Simulation summary

The (11-20) surface plane of TiCuAl3 in P3m1, No. 156 (8.3 Å slab) was studied in DFT-PBE (remark: doubtful: it includes the strain energy of another functional's geometry), where its γ_surf equals 1.22 J/m².

Within PET-OMat-S (machine-learned potential), Ti2CoNiSi2 in Pmn21, No. 31 is found to have a shear modulus (VRH average) of 91.81 GPa and a VRH-averaged elastic modulus E of 233.3 GPa.

Within DFT-PBEsol, V2ZnAl in P4/mmm is found to have a calculated bandgap of 0.00 eV.

The (110) surface of FeCoNi in I4mm (3.5 Å film) was studied in SevenNet-0 (machine-learned potential), where its γ_surf equals 1.85 J/m².

A sheet of ZrSnS4 in P2/m (2 layers) was studied in rev-vdW-DF2, where its electron affinity (EA) equals 6.55 eV.

Within PET-MAD-S 1.6+D3(BJ) (machine-learned potential), ClF3 in Cmc21 is found to have an atomic volume of 14.5 A^3/atom. In experiments on ClF3 (P21/c), the volume is 16.09 Å³/atom (diffraction).

PdCdHgAl in Pm, No. 6 was studied in MACE-MPA-0 (machine-learned potential), where its atomic volume equals 19.7 A^3/atom.

The (010) surface plane of Sc3InAlN5 in Imm2, No. 44 (6.7 Å slab) was studied in DFT-HSE06, where its E_vac − E_VBM equals 4.52 eV.

Within DFT-r2SCAN, the (100) surface plane of B19 WIr (4.4 Å slab) is found to have a γ_surf of 2.70 J/m².

The (11-20) surface plane of TaWC in P3m1, No. 156 (6.1 Å slab) was studied in r2SCAN+rVV10, where its electronic density of states near the Fermi level (within about 0.2 eV) equals 0.592 states/eV per atom.

The (100) surface plane of Cd2Hg3Se2Te3 in Imm2, No. 44 (4.5 Å slab) was studied in DFT-PBEsol, where its electron affinity (EA) equals 3.79 eV.

Within DFT-PBEsol, LaBiAl2O6 in I-42m, No. 121 is found to have a lattice constant a of 5.311 Å and a unit-cell edge length c of 7.610 Å.

The (010) surface of Ga3PAs2 in Imm2 (17.8 Å film) was studied in DFT-r2SCAN, where its γ_surf equals 0.72 J/m².

Within RPBE, the (100) surface of SnSi in I-4m2 (8.0 Å film) (remark: doubtful: it includes the strain energy of another functional's geometry) is found to have a γ_surf of 0.52 J/m².

Within DFT-r2SCAN, a neutral selenium-on-sulfur antisite in SnGeSSe in R3m, No. 160 (relative to the pure elements, supercell of 28 atoms) is found to have an E_f of 0.03 eV.

Within MACE-MPA-0 (machine-learned potential), cubic SrSnO3 is found to have an atomic volume of 13.9 A^3/atom. When SrSnO3 (Pnma) is measured, the volume is 13.07 Å³/atom (diffraction).

A neutral O vacancy in NiP2O6 in P-31m (27-atom cell, from the pure elements) was studied in DFT-r2SCAN (remark: not the ground state; doubtful: it includes the strain energy of another functional's geometry), where its E_f equals 5.52 eV.

Within optB86b-vdW, a 2D slab of W2Se3Te in P21/m, No. 11 (thickness of 2 layers) is found to have an E_vac − E_VBM of 4.62 eV.

MnO in R-3m was studied in DFT-PBE, where its maximum local spin moment equals 4.322 Bohr magnetons. Experimentally, MnO (R-3m) has an ordered moment of 4.61 μB (for Mn, 2 K, neutron powder diffraction).

A 2D slab of Al4TeSeS2 was studied in DFT-PBEsol (remark: doubtful), where its E_vac − E_VBM equals 5.45 eV.

Within PET-OMAD-S (machine-learned potential), the neutral carbon interstitial in W3Mo in Cmmm, No. 65 (36-atom host supercell, W-rich regime) is found to have an E_f of 1.51 eV.

In2Ga3AlSbAs5 in Cm was studied in PET-OMat-S (machine-learned potential), where its atomic volume equals 26.7 A^3/atom.

Within DFT-PBE, Ni3Bi4 in C2/m is found to have a lattice constant a of 13.02 Å, a lattice parameter b of 4.185 Å, a unit-cell edge length c of 5.795 Å, a crystallographic density D_x of 11.16 g/cm3, an average nearest-neighbor distance ⟨d_NN⟩ of 2.737 Å and a β (conventional cell) of 107.4 degrees.

Within HSE06@PBE, α-Bi2Te3 is found to have a calculated bandgap of 0.76 eV. In experiments on it, the band gap is 0.14 eV (rhombohedral).

The (100) surface plane of Fe3Ni2 in C2/m, No. 12 (11.3 Å slab) was studied in EAM (force field), where its γ_surf equals 1.94 J/m².

Within DFT-PBEsol, RuCoAl in Cmcm is found to have a net magnetization of 0.64 Bohr magnetons per atom.

A neutral silicon-site vacancy (site 5 of 10) in SnGeSi14 in Cm, No. 8 (relative to the pure elements, supercell of 32 atoms) was studied in SevenNet-0 (machine-learned potential), where its E_f equals 1.45 eV.

LuNi2B2C in I4/mmm, No. 139 was studied in DFT-PBEsol, where its E_form equals -0.54 eV atom⁻¹.

Cd2SiGeAs4 in I-4 was studied in SevenNet-0 (machine-learned potential), where its E_form equals -0.12 eV atom⁻¹.

PtAu2Cu9 in P-3m1, No. 164 was studied in DFT-PBEsol, where its atomic volume equals 12.6 A^3/atom.

Within DFT-PBEsol, MgHgSeTe in P3m1, No. 156 is found to have a calculated occupied-unoccupied gap of 0.000 eV.

Within DFT-PBE, zinc-site silver (next to 12 Zn) in MoZn7 in Fm-3m, No. 225 (1/28 substitution) is found to have an electronic density of states near the Fermi level (within about 0.4 eV) of 0.259 states/eV per atom.